First-principles data

monoclinic ZrHf5N6 in C2/m
functional: AM05
V/N: 11.5 Å^3/atom

monoclinic Li2TaNbO6 in C2
functional: PBEsol
electron band mass: 1.65 m_0

tetragonal Fe2NiNO in I4mm, -1.6% isotropic strain within the (100) plane
functional: SevenNet-0 (machine-learned potential)
strain energy per atom: 9.831 meV per atom
mean in-plane normal stress in the tension-positive convention: -10.23 GPa

Ti2CO2 in I-4m2, at 8 GPa
functional: PBE
lowest optical phonon frequency at Γ (imaginary shown as negative): 150.6 cm-1

tetragonal CaCdHg6S8 in P-42m, under 4 GPa pressure
functional: PBEsol
harmonic mean of the directional hole effective masses: 0.183 m_0

rhombohedral ordered RuGe0.25Si0.75 in R3
functional: LDA
calculated band gap: 0.18 eV

wurtzite InN in P63mc
functional: r2SCAN
V/N: 15.6 Å^3/atom
experiment: volume 15.39 Å³/atom (diffraction)

orthorhombic SiZr3O8 in Pmm2
functional: r2SCAN+D3(BJ)
remark: doubtful: it includes the strain energy of another functional's geometry
heat of formation: -3.33 eV per atom

monoclinic InB4AlSb6 in Cm
functional: PBE
V/N: 22.9 Å^3/atom

Al2PAs in R3m
functional: r2SCAN+D3(BJ)
V/N: 21.5 Å^3/atom

orthorhombic CoNi2Si6 in Immm, +3% isotropic strain within the (001) plane
functional: PBEsol
unit-cell edge length a: 3.893 angstrom
unit-cell edge length b: 5.510 angstrom
cell length c: 11.09 angstrom
density: 4.814 g/cm^3
mean nearest-neighbour (NN) spacing: 2.319 angstrom
shortest bond length from Si to its first coordination sphere: 2.306 angstrom

tetragonal platinum dibismuthide in I4/mmm, +2% isotropic strain within the (001) plane
functional: optB88-vdW
electronic DOS in a window of about ±0.2 eV centered on the Fermi energy: 0.462 states/eV per atom
mean in-plane normal stress in the tension-positive convention: 1.662 GPa